{"compound": "Ga2 N1 P1", "space_group": "R3m", "system": "+3% biaxial strain parallel to (0001)", "method": "SevenNet-0 (machine-learned potential)", "lowest q = 0 optical phonon frequency ν_opt (minus sign if imaginary) [cm⁻¹]": 60.64}
{"compound": "Pt1 S6 Sn1 Zr1", "space_group": "P3m1", "system": "[1-100], [0001] shear strain component = +1.5%", "method": "PET-OMAD-S+D3(BJ) (machine-learned potential)", "remark": "doubtful: it relaxed to a cell whose proportions differ from the given one's by over 8%", "energy difference ΔE with respect to the unstrained lattice [meV/atom]": 0.310, "shear stress [GPa]": 0.345}
{"compound": "Br3 P1 Sr3", "space_group": "Pm-3m", "method": "SCAN+rVV10", "m_e* [m0]": 0.41}
{"compound": "Mo1 Pt2 Ta4 W1", "space_group": "Amm2", "method": "DFT (PBEsol)", "V/N [Å³/atom]": 16}
{"compound": "Ti1 Zr1", "space_group": "P-3m1", "system": "(2,2) superlattice", "method": "r2SCAN meta-GGA", "ρλ product along [001] [10⁻¹⁶ Ω m²]": 24.95}
{"compound": "Ge4 Mo1 Ta1 Ti6", "space_group": "C2/m", "method": "r2SCAN+SOC", "remark": "doubtful: it includes the strain energy of another functional's geometry", "heat of formation [eV atom⁻¹]": -0.5}
{"compound": "Ir1 Mg3 Rh2", "space_group": "Cmmm", "method": "AM05", "heat of formation [eV atom⁻¹]": -0.3}
{"compound": "Ni2STe", "space_group": "P-4m2", "method": "DFT (PBEsol)", "heat of formation [eV atom⁻¹]": -0.3}
{"compound": "La1 O6 Ta1 Zr1", "space_group": "P4_2nm", "method": "SevenNet-l3i5 (machine-learned potential)", "remark": "without LO-TO splitting", "ω_max(Γ) [cm⁻¹]": 767}
{"compound": "C1 N2 Nb2 W1", "space_group": "Amm2", "method": "SOGGA", "V/N [Å³/atom]": 11}
{"compound": "Al3 La2 Zn1", "space_group": "R-3m", "system": "fixed Sc2ZnAl3 cell", "method": "DFT-LDA", "DOS within ~0.2 eV of E_F [states/eV per atom]": 0.386}
{"compound": "Ce2 N2 S1", "space_group": "P-3m1", "method": "HSE06 hybrid DFT", "calculated bandgap [eV]": 2.1}
{"compound": "Be1 Te4 Zn3", "space_group": "R3m", "system": "[1-100], [0001] shear strain component = +4.5%", "method": "r2SCAN meta-GGA", "mean nearest-neighbor separation [Å]": 2.560, "min. Te–1NN distance [Å]": 2.446, "first-shell Te bond distance (max.) [Å]": 2.645}
{"compound": "Hg1 Se1 Sn1 Te1", "space_group": "P6_3mc", "method": "MS1", "remark": "doubtful", "m_e* [m0]": 0.31}
{"compound": "CaWO4 (calcium tungsten oxide)", "space_group": "P2/c", "system": "-1.6% biaxial strain parallel to (100)", "method": "r2SCAN meta-GGA", "first-shell O bond distance (max.) [Å]": 2.387, "(100) out-of-plane strain [%]": 1.163}
{"compound": "FeSi2", "space_group": "P4/mmm", "system": "-1.6% biaxial strain in the (001) plane", "method": "DFT-LDA", "remark": "without LO-TO splitting", "ω_max(Γ) [cm⁻¹]": 560}
{"compound": "W2Co3Al", "space_group": "Cmmm", "system": "-2.4% biaxial strain in the (001) plane", "method": "r2SCAN+SOC", "DOS within ~0.2 eV of E_F [states/eV per atom]": 0.778, "energy difference ΔE with respect to the unstrained lattice [meV/atom]": 21.92, "half-trace of the in-plane stress tensor (compression negative) [GPa]": -11.63}
{"compound": "Al8 Ni1 Pt3", "space_group": "Pm-3m", "method": "OFR2", "remark": "doubtful", "DOS within ~0.4 eV of E_F [states/eV per atom]": 0.360}
{"compound": "Ag1 Au3 Ta6", "space_group": "Amm2", "method": "r2SCAN meta-GGA", "V/N [Å³/atom]": 18}
{"compound": "cubic cerium(IV) oxide", "measured": "volume = 13.20 Å³/atom (diffraction)", "method": "optB88-vdW", "V/N [Å³/atom]": 14}
{"compound": "Al1 Ga2 P2 Sb1", "space_group": "I-4m2", "method": "HLE17", "directionally averaged hole effective mass (harmonic mean) [m0]": 0.214}
{"compound": "hexagonal Ga2S3", "space_group": "P61", "system": "-1% biaxial strain in the (0001) plane", "measured": "unstrained Ga2S3 (Cc): highest zone-centre phonon = 411 cm⁻¹ (powder, infrared spectroscopy)", "method": "DFT (PBEsol)", "remark": "without LO-TO splitting", "ω_max(Γ) [cm⁻¹]": 396}
{"compound": "Al1 Ca1 Si1 Zn2", "space_group": "I-4m2", "method": "SevenNet-0 (machine-learned potential)", "heat of formation [eV atom⁻¹]": -0.3}
{"compound": "Fe1 Ni1 Zr4", "space_group": "P4/mmm", "method": "r2SCAN meta-GGA", "magnetic moment per atom [Bohr magnetons per atom]": 0.2}